Simulation summary

PET-OMAD-S (machine-learned potential) gives B2 VRu (Pm-3m) ((111) plane strained biaxially by -2%) a mean atomic volume of 12.8 Å3/atom. In experiments on unstrained VRu (Pm-3m), the volume is 13.37 Å³/atom (diffraction). vdW-DF-cx predicts that tetragonal MoCo4Al3 (P4/mmm) (remark: doubtful: it includes the strain energy of another functional's geometry) has an E_f of -0.40 eV per atom. PET-OMat-S (machine-learned potential) gives orthorhombic Cs3PO2S2 (Imm2) a mean atomic volume of 31.4 Å3/atom. BLYP gives tetragonal HfZr2Pd (P4/mmm) (remark: doubtful) a Fermi velocity averaged over the Fermi surface of 2.970 10⁵ m/s.